Computed values

When GaSb is calculated with r²SCAN+D4, the P-wave velocity is 4.28 km/s, the vT is 2.51 km/s and the Debye temperature TD is 270 K. As measured, it has a longitudinal speed of sound of 4.3 km/s, a transverse speed of sound of 2.52 km/s and a Debye temperature of 266 K.
We ran MS2 on rock-salt LiCl and found that its P-wave velocity is 5.71 km/s, its vT is 3.37 km/s and its Debye temperature TD is 436 K. When it is measured, the longitudinal speed of sound is 5.26 km/s (298 K), the transverse speed of sound is 3.06 km/s (at 298 K) and the Debye temperature is 422 K (calorimetric, low-temperature limit).
We ran r²SCAN+rVV10 on NaCl-type KI and found that its P-wave velocity is 2.71 km/s, its vT is 1.49 km/s and its Debye temperature TD is 133 K. As measured, it has a longitudinal speed of sound of 2.54 km/s (rock salt, single crystal, 298 K, Hill average of single-crystal constants, ultrasonic pulse), a transverse speed of sound of 1.382 km/s (rock salt, single crystal, 295 K, Hill average of single-crystal constants, ultrasonic pulse) and a Debye temperature of 129 K (from elastic constants, ultrasonic elastic constants at low temperature).
We ran BLYP on hexagonal Ni13Nd3B2 in P6/mmm, #191 and found that its P-wave velocity is 5.00 km/s, its vT is 2.60 km/s and its Debye temperature TD is 359 K. As measured, it has a Debye temperature of 285.9 K (calorimetric).
When tetragonal Mn2BaSb2 in I4/mmm, #139 is calculated with vdW-DF3-opt2, the P-wave velocity is 3.37 km/s, the vT is 1.84 km/s and the Debye temperature TD is 205 K. When Mn2BaSb2 (I4/mmm) is measured, the Debye temperature is 207 K (tetragonal ThCr2Si2-type, calorimetric, PPMS calorimetry).
When alunite (KAl3S2O14H6) is calculated with vdW-DF3-opt2, the P-wave velocity is 7.03 km/s, the vT is 4.38 km/s and the Debye temperature TD is 671 K.
We ran revPBE+D3 on Ir and found that its P-wave velocity is 5.63 km/s, its vT is 3.32 km/s and its Debye temperature TD is 453 K. As measured, it has a longitudinal speed of sound of 5.38 km/s (298 K), a transverse speed of sound of 3050 m/s, or 3.05 km/s (fcc) and a Debye temperature of 420 K (calorimetric, limit T to 0 K).
When hexagonal Al3Pd2Sm in P6/mmm, #191 is calculated with vdW-DF3-opt2, the P-wave velocity is 5.38 km/s, the vT is 3.00 km/s and the Debye temperature TD is 381 K.
We ran LAK on hexagonal AgGdGe in P-62m, #189 and found that its P-wave velocity is 4.20 km/s, its vT is 2.47 km/s and its Debye temperature TD is 289 K.
We ran DFT (PBEsol) on rhombohedral S and found that its P-wave velocity is 2.71 km/s, its vT is 1.67 km/s and its Debye temperature TD is 178 K. As measured, S (orthorhombic, Fddd) has a Debye temperature of 165 K (0 to 10 K, calorimetric).
We ran RPBE on Heusler SnHfNi2 and found that its P-wave velocity is 4.33 km/s, its vT is 2.04 km/s and its Debye temperature TD is 266 K. In the lab, SnHfNi2 (Fm-3m) shows a Debye temperature of 280 K (Heusler).
We ran DFT (LDA) on phenacite-type MoLi2O4 and found that its P-wave velocity is 4.61 km/s, its vT is 2.19 km/s and its Debye temperature TD is 309 K.
When V in Im-3m is calculated with revTPSS, the P-wave velocity is 6.16 km/s, the vT is 2.33 km/s and the Debye temperature TD is 328 K. When it is measured, the longitudinal speed of sound is 6 km/s (polycrystal, 293 K), the transverse speed of sound is 2.78 km/s (polycrystal, 293 K) and the Debye temperature is 380 K (compiled low-temperature limit).
We ran DFT (PBEsol) on hexagonal Pd2Si in P-62m, #189 and found that its P-wave velocity is 5.40 km/s, its vT is 2.45 km/s and its Debye temperature TD is 333 K. As measured, it has a Debye temperature of 337 K (calorimetric, low-temperature specific heat).
We ran MS2 on orthorhombic NiYSi3 in Cmmm, #65 and found that its P-wave velocity is 7.27 km/s, its vT is 4.39 km/s and its Debye temperature TD is 571 K. Experimentally, NiYSi3 (Cmmm) has a Debye temperature of 466 K (orthorhombic Cmmm, single crystal, calorimetric, thermal relaxation calorimetry).
We ran DFT (PBE) on cubic Fe5Y3O12 in Ia-3d, #230 and found that its P-wave velocity is 6.75 km/s, its vT is 3.58 km/s and its Debye temperature TD is 520 K. Measurements on it find a longitudinal speed of sound of 7.29 km/s (garnet), a transverse speed of sound of 3.886 km/s (garnet, 293 K, Hill average of single-crystal elastic constants, ultrasonic pulse) and a Debye temperature of 562.4 K (garnet).
When YLF (YLiF4) is calculated with DFT (LDA), the P-wave velocity is 5.79 km/s, the vT is 2.82 km/s and the Debye temperature TD is 417 K.
We ran r²SCAN+D4 on orthorhombic NiYGe3 in Cmmm, #65 and found that its P-wave velocity is 5.44 km/s, its vT is 3.20 km/s and its Debye temperature TD is 403 K. When NiYGe3 (Cmmm) is measured, the Debye temperature is 236 K (from the heat capacity, on a single crystal).
When AlAs is calculated with LAK, the P-wave velocity is 6.16 km/s, the vT is 3.65 km/s and the Debye temperature TD is 417 K. Experimentally, AlAs (F-43m) has a longitudinal speed of sound of 5.7 km/s (approximate, derived from GaAs/AlAs superlattice line frequencies with elastic model, along growth axis, Raman folded acoustic phonons) and a Debye temperature of 416 K (single crystal).
When hexagonal V2CAs in P6_3/mmc, #194 is calculated with DFT (LDA), the P-wave velocity is 7.70 km/s, the vT is 4.39 km/s and the Debye temperature TD is 643 K. Experimentally, V2CAs (P63/mmc) has a Debye temperature of 444 K (211 MAX phase, calorimetric).
We ran r²SCAN+D3 on KCl and found that its P-wave velocity is 4.16 km/s, its vT is 2.31 km/s and its Debye temperature TD is 235 K. In the lab, it shows a longitudinal speed of sound of 3.933 km/s (rock salt, 295 K, Hill average from single-crystal elastic constants, ultrasonic pulse), a transverse speed of sound of 2.18 km/s (sylvite, isotropic polycrystalline average) and a Debye temperature of 235 K (limit as T approaches 0 K).
We ran revPBE+D3 on rock-salt RbI in Fm-3m and found that its P-wave velocity is 2.16 km/s, its vT is 1.17 km/s and its Debye temperature TD is 95.0 K. When it is measured, the longitudinal speed of sound is 2.24 km/s (298 K), the transverse speed of sound is 1.198 km/s (298 K) and the Debye temperature is 102 K (from elastic constants).
When A15 IrV3 is calculated with SCAN, the P-wave velocity is 6.50 km/s, the vT is 3.61 km/s and the Debye temperature TD is 504 K. In the lab, it shows a Debye temperature of 460 K (A15).
We ran MS2 on alpha-BeO and found that its P-wave velocity is 12.1 km/s, its vT is 7.37 km/s and its Debye temperature TD is 1277 K. In experiments on BeO (P63mc), the longitudinal speed of sound is 11.5 km/s (ceramic, Thermalox grade, sample density 2.84 g/cm3), the transverse speed of sound is 7.3 km/s and the Debye temperature is 1200 K (approximate).
We ran revPBE on tetragonal WCaO4 and found that its P-wave velocity is 4.22 km/s, its vT is 2.24 km/s and its Debye temperature TD is 308 K. In experiments on it, the longitudinal speed of sound is 4.616 km/s (tetragonal, 293 K, Hill average of measured adiabatic single-crystal elastic constants), the transverse speed of sound is 2.472 km/s (tetragonal, 293 K, Hill average of measured adiabatic single-crystal elastic constants) and the Debye temperature is 349.5 K (tetragonal, 293 K, from elastic constants, Hill average of measured adiabatic single-crystal elastic constants).
We ran rev-vdW-DF2 on hexagonal close-packed Os and found that its P-wave velocity is 5.87 km/s, its vT is 3.46 km/s and its Debye temperature TD is 472 K. Experiment gives Os (P63/mmc) a longitudinal speed of sound of 5750 m/s (polycrystal, 293 K), a transverse speed of sound of 3340 m/s (hcp) and a Debye temperature of 500 K (hexagonal).
When rock-salt RbF in Fm-3m, #225 is calculated with BLYP, the P-wave velocity is 3.39 km/s, the vT is 1.92 km/s and the Debye temperature TD is 218 K. In the lab, it shows a longitudinal speed of sound of 3.42 km/s (rock salt, polycrystal), a transverse speed of sound of 1.82 km/s (rock salt, polycrystal) and a Debye temperature of 212 K (NaCl structure, 298 K, from elastic constants, from room-temperature elastic constants).
We ran optB88-vdW on CsCl-type TlBr in Pm-3m, #221 and found that its P-wave velocity is 2.29 km/s, its vT is 1.19 km/s and its Debye temperature TD is 125 K. Experiment gives it a longitudinal speed of sound of 2.133 km/s (CsCl type, single crystal, 293 K, Hill average of single-crystal constants, ultrasonic pulse), a transverse speed of sound of 1.096 km/s (CsCl type, single crystal, 298 K, Hill average of single-crystal constants, ultrasonic pulse) and a Debye temperature of 114.5 K (CsCl type, single crystal, 300 K, from elastic constants, Hill average of single-crystal constants, ultrasonic pulse).
We ran revTPSS on cubic TaKO3 and found that its P-wave velocity is 7.32 km/s, its vT is 4.31 km/s and its Debye temperature TD is 602 K. As measured, it has a Debye temperature of 311 K (single crystal).
When cubic Al20Ti2La in Fd-3m, #227 is calculated with PBE+D3, the P-wave velocity is 7.43 km/s, the vT is 4.54 km/s and the Debye temperature TD is 582 K.
We ran DFT (PBE) on InHf2C MAX phase and found that its P-wave velocity is 4.74 km/s, its vT is 2.88 km/s and its Debye temperature TD is 362 K. In the lab, InHf2C (P63/mmc) shows a Debye temperature of 330 K (211 MAX phase, calorimetric).
When cubic perovskite IrBaO3 is calculated with LAK, the P-wave velocity is 5.27 km/s, the vT is 2.70 km/s and the Debye temperature TD is 376 K. As measured, IrBaO3 (3C) has a Debye temperature of 335 K (calorimetric, low-temperature specific heat).